DFT results

Q: What does r2SCAN+D3(BJ) give for CsTiO6I in P312 (-1% biaxial strain in the (0001) plane) (remark: without LO-TO splitting)?
A: The highest zone-center phonon frequency is 705 cm-1.

Task: estimate the HSE06 result for Rh2O3(II)-type Ga$_2$O$_3$ (under biaxial strain of +1% in the (010) plane).
Answer: volume 9.5 Å³/atom
In the lab, unstrained Ga2O3 (C2/m) shows a volume of 10.44 Å³/atom (273 K, diffraction).

Task: estimate the r²SCAN result for PdC2 in Pa-3.
Answer: volume 10.3 Å³/atom

Task: estimate the PBEsol result for Al3 As2 Sb1 in P31m, #157 (remark: doubtful).
Answer: mean electronic relative permittivity 10.53, mean lattice thermal conductivity at 300 K 26.19 W/(m K), lattice thermal conductivity across the c axis at 300 K 26.85 W/(m K), lattice thermal conductivity along the c axis at 300 K 24.86 W/(m K), mean lattice thermal conductivity at 300 K with a single isotope of each element 26.50 W/(m K) and long-wavelength refractive index (mean over directions) 3.246

Q: What does r²SCAN give for Ag1 Ba1 Ge1 Zn2 in I4mm, #107 (lattice fixed to that of BaMg$_2$AgGe)?
A: The resistivity times mean free path, ρλ (along c) is 21.62 10⁻¹⁶ Ω m².

Task: estimate the r²SCAN result for Li1 Na2 Rb1 S2 in P4mm, #99.
Answer: calculated band gap 2.68 eV

Task: estimate the TASK result for Al1 Cl6 Na1 Rb2 in Fm-3m, #225.
Answer: reflectance at 589 nm 4.872 %, refractive index at 589 nm 1.567, extinction coefficient at 589 nm 0.000, refractive index at 193 nm 1.710 and extinction coefficient at 193 nm 0.000

Task: estimate the vdW-DF3-opt1 result for CaAgSeI in R-3m.
Answer: mean electron effective mass 0.28 m_e

Q: What does vdW-DF3-opt1 give for CsCdP in P63/mmc?
A: The elastic constant C33 is 44.28 GPa, the elastic constant C44 is 14.67 GPa, the Poisson's ratio (Hill average) is 0.242, the longitudinal speed of sound in a polycrystal is 3.510 km/s, the transverse speed of sound in a polycrystal is 2.049 km/s and the elastic Debye temperature is 213.8 K.

Task: estimate the PET-OMat-S (machine-learned potential) result for Ag1 Cu1 Hg1 S4 Sn1 in I-4, #82.
Answer: shear modulus (Hill average) 18.36 GPa, Young's modulus (Hill average) 49.66 GPa, elastic constant C11 70.81 GPa, elastic constant C12 50.70 GPa, elastic constant C13 47.98 GPa and elastic constant C33 68.86 GPa

Task: estimate the PBEsol+DMFT result for Ni2 Sn3 in P-3m1, #164 (lattice fixed to that of Ni$_2$In$_3$).
Answer: largest lasting moment of a d shell in the paramagnet 0.037 μB, largest instantaneous moment of a d shell 0.923 μB and mass enhancement of the quasiparticles 1.125

Q: What does HSE06 give for Hg3 Mg2 Se3 Te3 Zn1 in Cm, #8?
A: The lowest optical phonon at the zone centre (negative if imaginary) is 29.30 cm⁻¹.

Task: estimate the PBEsol+DMFT result for C1 Hf2 N5 V4 in P3m1, #156.
Answer: largest lasting moment of a d shell in the paramagnet 0.733 μB, largest instantaneous moment of a d shell 1.907 μB and mass enhancement of the quasiparticles 1.613

Task: estimate the PBEsol result for Na2ThAs2 in P-3m1 (+2.4% biaxial strain in the (11-20) plane).
Answer: calculated band gap 1.16 eV

Q: What does MACE-MPA-0 (machine-learned potential) give for Cd1 Pd10 Zn1 in C2/m, #12?
A: The lowest optical phonon at the zone centre (negative if imaginary) is 79.96 cm⁻¹.

Q: What does r²SCAN give for Ca2Au in Cmce (remark: without LO-TO splitting)?
A: The highest zone-center phonon frequency is 175 cm-1.